DFT results

r²SCAN+D3(BJ) predicts that a N dopant on an O site (N_O) (site 1 of 4) in Sn5CdO6 [Pmm2] (1 in 12) has an a-axis length of 3.787 angstrom, a b of 11.37 angstrom, a lattice constant c of 4.721 angstrom, a mean dopant–neighbour distance over the 4 closest atoms of 2.168 angstrom and a ΔV/V (per-atom volumes) of 0.471 %. r²SCAN+D3(BJ) predicts that a sheet of CdCl2 [P-4m2] (4 layers) has an electron affinity χ of 4.54 eV. GGA-PBEsol gives V2SnMoO8 [Immm] an average distance from Sn to its 6 nearest neighbors of 2.065 angstrom. r²SCAN predicts that a neutral vacant B site (Va_B) (site 3 of 3) in Al3MgB8 [Pmmm] (48-atom cell, from the pure elements) has a formation energy E_f of 2.98 eV. optB88-vdW gives a neutral Ca vacancy in CaCuO2 [P4/mmm] (32-atom cell, from the pure elements) (remark: doubtful: it includes the strain energy of another functional's geometry) a formation energy E_f of 6.89 eV. AM05 predicts that an IrRuGeSi(110) slab [P4mm] (10.3 Å film) has a DOS within ~0.2 eV of E_F of 0.505 states/eV per atom. GGA-PBEsol gives a NbTi2CN2(10-10) slab [P-3m1] (7.9 Å film) a DOS within ~0.2 eV of E_F of 0.389 states/eV per atom. r²SCAN gives PbAs2O6 [P-31m] an a-axis length of 4.895 angstrom and a lattice constant c of 5.523 angstrom. Experimentally, it has a = 4.87, c = 5.49 Å (PbSb2O6 type). GGA-PBE gives neutral Ge on the Si site (Ge_Si) (4-fold site) in ordered Ge0.5Si2.5N4 [R-3m] (28-atom cell, from the pure elements) (remark: doubtful: it includes the strain energy of another functional's geometry) a formation energy E_f of 2.20 eV. HSE06@PBE gives a sheet of InGaSe2 [P63mc] (3 layers) (remark: doubtful) a valence band maximum below the vacuum level of 5.56 eV. PET-MAD-S 1.6+D3(BJ) (machine-learned potential) predicts that a sheet of WMoS4 [C2/m] (1 layer) has an energy of cleavage of 0.48 J/m2. GGA-PBE gives C substituting for N (next to 2 In and 4 Sc) in ScInN2 [P4/mmm] (1 in 16) a calculated occupied-unoccupied gap of 0.000 eV. MACE-MPA-0 (machine-learned potential) gives a silver gallate(11-20) slab [P3m1] (9.6 Å film) (remark: doubtful: the cells may differ in a second way, such as a distortion that only some of them made, so their differences needn't come from the stated change) a specific surface energy of 0.01 J/m2. GGA-PBE predicts that a N dopant on an O site (N_O) (site 9 of 10) in VNbTa2O10 [Pm] (5% N) has a net spin magnetic moment per cell of 1 Bohr magnetons and a largest local magnetic moment (spin contribution) of 0.811 Bohr magnetons. RPBE predicts that AlCuRhNi [Pmm2] has a calculated energy band gap of 0.00 eV. PBE+D3(BJ) gives a freestanding sheet of SnHfSe3Te [Cm] (2 layers) a DOS within ~0.2 eV of E_F of 0.215 states/eV per atom. SevenNet-0 (machine-learned potential) gives a C dopant on a N site (C_N) in strontium nitride chloride [R-3m] (under +1% of biaxial strain in the (0001) plane, 1 in 7) an energy of substitution of 3.05 eV. GGA-PBE gives the neutral O interstitial (O_i) in columbium carbide [P63/mmc] (36-atom cell) a DOS within ~0.4 eV of E_F of 0.400 states/eV per atom. GLLB-SC gives ZnCd3TeSSe2 [Cm] a harmonic mean of the directional hole effective masses of 0.277 m0. BLYP predicts that Sn substituting for Sb in a sheet of ScGe2SbSe5 (1 in 4) (remark: doubtful: it includes the strain energy of another functional's geometry) has an energy of substitution of -0.20 eV. PET-OMat-S (machine-learned potential) gives Pt3PdSr2 [R-3m] a mean atomic volume of 20.5 A^3/atom. LDA gives a PdPtSi2(010) slab [Pmc21] (6.1 Å film) (remark: doubtful: it includes the strain energy of another functional's geometry) a specific surface energy of 2.30 J/m2. GGA-PBEsol predicts that a Mg3SSe2(11-20) slab [P3m1] (8.3 Å film) has a valence band maximum below the vacuum level of 6.31 eV. r²SCAN+rVV10 gives a PtRu(11-20) slab [P-6m2] (5.5 Å film) (remark: doubtful: it includes the strain energy of another functional's geometry) a specific surface energy of 2.84 J/m2. revPBE predicts that the (001) surface of CoPtGeSi [P21] (16.5 Å film) (remark: doubtful: it includes the strain energy of another functional's geometry) has a specific surface energy of 0.77 J/m2. PBE+D3(BJ) predicts that BaSnF4 [P4/nmm] has an a-axis length of 4.395 angstrom, a lattice constant c of 10.87 angstrom, a calculated density of 5.249 g/cm^3, a mean nearest-neighbor separation of 2.343 angstrom and a mean interlayer d-spacing of 10.87 angstrom. Experiment gives BaSnF4 (P4/nmm) a = 4.352 Å (298 K, neutron powder diffraction) and a density of 5.15 g/cm³ (tetragonal, X-ray density). GGA-PBE predicts that an ordered Sc0.6Al0.4N(100) slab [C2/m] (6.9 Å film) has an electron affinity χ of 3.03 eV. HSE06@PBE predicts that an Al5NP4(100) slab [Imm2] (5.6 Å film) has a calculated E_g^dir of 1.223 eV. optB88-vdW gives HfTe2 [P-3m1] a DOS within ~0.2 eV of E_F of 0.289 states/eV per atom and a mean Fermi velocity ⟨v_F⟩ of 4.994 10⁵ m/s. r²SCAN predicts that a Si2CGe(11-20) slab [P3m1] (6.9 Å film) has a specific surface energy of 0.42 J/m2. HSE06@PBE gives ordered Sb2Se2.5S0.5 [Pmn21] a calculated energy band gap of 1.24 eV. GGA-PBEsol gives a cubic disilver oxide(111) slab (5.4 Å film) a valence band maximum below the vacuum level of 5.40 eV.